Simulation summary

When K3Ca2TaO6 (C2/m, No. 12) is calculated with HSE06 hybrid DFT, the computed minimum direct energy gap is 5.70 eV.
When pseudobrookite-type Sc2TiO5 is calculated with HSE06 hybrid DFT, the computed minimum direct energy gap is 5.01 eV.
We ran HSE06 hybrid DFT on Cu2ZnGeTe3Se (Cm, No. 8) and found that its computed minimum direct energy gap is 0.56 eV.
We ran HSE06 hybrid DFT on BaGe7P12 (R-3) and found that its computed minimum direct energy gap is 1.74 eV and its computed band gap including spin-orbit coupling is 1.65 eV. In the lab, BaGe7P12 (R-3) shows a band gap of 1.6 eV (powder, diffuse reflectance).
We ran HSE06 hybrid DFT on ZnAl2GeN4 (Pmn2_1, No. 31) and found that its computed minimum direct energy gap is 4.40 eV and its computed band gap including spin-orbit coupling is 4.40 eV.
We ran HSE06 hybrid DFT on CsSmCdTe3 (Cmcm, No. 63) (remark: 4f levels left out) and found that its computed minimum direct energy gap is 2.23 eV and its computed band gap including spin-orbit coupling is 1.92 eV.
When anti-Ruddlesden–Popper Ca4Bi2O is calculated with HSE06 hybrid DFT, the computed minimum direct energy gap is 1.76 eV.
When NiIrCl6 (C2, No. 5) is calculated with HSE06 hybrid DFT, the computed minimum direct energy gap is 0.71 eV.
We ran HSE06 hybrid DFT on AgSb7Te16F48 (P1, No. 1) and found that its computed minimum direct energy gap is 1.01 eV.
When ZrTeSe (P3m1, No. 156) is calculated with HSE06 hybrid DFT, the computed minimum direct energy gap is 0.95 eV.
We ran HSE06 hybrid DFT on CuGeAsS (Pca2_1, No. 29) and found that its computed minimum direct energy gap is 1.19 eV and its computed band gap including spin-orbit coupling is 1.00 eV.
When LaNbO4 (P21/c) is calculated with HSE06 hybrid DFT, the computed minimum direct energy gap is 5.03 eV and the computed band gap including spin-orbit coupling is 4.92 eV. As measured, LaNbO4 (monoclinic fergusonite, C2/c) has a band gap of 4.35 eV (powder, UV-vis diffuse reflectance).
We ran HSE06 hybrid DFT on CdIn4Sb4S (R3m, No. 160) and found that its computed minimum direct energy gap is 0.28 eV and its computed band gap including spin-orbit coupling is 0.00 eV.
When spinel AgIn5S8 is calculated with HSE06 hybrid DFT, the computed minimum direct energy gap is 1.06 eV and the computed band gap including spin-orbit coupling is 0.99 eV. In experiments on AgIn5S8 (alloy, Fd-3m), the band gap is 1.84 eV (ellipsometry).
When TlCuHfS3 (Cmcm) is calculated with HSE06 hybrid DFT, the computed minimum direct energy gap is 1.80 eV, the density is 6.90 g/cm^3 and the decomposition energy (negative if stable) is -52 meV atom⁻¹.
We ran HSE06 hybrid DFT on Ga2Al4O9 (P-3c1, No. 165) and found that its computed minimum direct energy gap is 6.72 eV, its computed band gap including spin-orbit coupling is 6.67 eV, its density is 4.90 g/cm^3 and its decomposition energy (negative if stable) is 18 meV atom⁻¹.
We ran HSE06 hybrid DFT on ScInS3 (Cmc2_1, No. 36) and found that its computed minimum direct energy gap is 2.88 eV and its computed band gap including spin-orbit coupling is 2.79 eV.
We ran HSE06 hybrid DFT on SrMgF4 (Cmc2_1, No. 36) and found that its computed minimum direct energy gap is 9.23 eV.
When V3SeCl7 (P3m1) is calculated with HSE06 hybrid DFT, the computed minimum direct energy gap is 2.15 eV and the computed band gap including spin-orbit coupling is 2.13 eV.
When K2Mg3SiP4 (C222) is calculated with HSE06 hybrid DFT, the computed minimum direct energy gap is 2.46 eV, the density is 2.06 g/cm^3 and the decomposition energy (negative if stable) is 30 meV atom⁻¹.
We ran HSE06 hybrid DFT on trirutile Bi2MgO6 and found that its computed minimum direct energy gap is 1.09 eV. When Bi2MgO6 (P42/mnm) is measured, the band gap is 1.8 eV (powder, optical band gap).
We ran HSE06 hybrid DFT on CdAl4P4Se (Cm, No. 8) and found that its computed minimum direct energy gap is 3.01 eV and its computed band gap including spin-orbit coupling is 2.48 eV.
We ran HSE06 hybrid DFT on ordered Mg0.25Cd0.25Zn0.5Te (I-42m, No. 121) and found that its computed minimum direct energy gap is 2.16 eV.
When CaS2O7 (P2_1/c, No. 14) is calculated with HSE06 hybrid DFT, the computed minimum direct energy gap is 7.75 eV.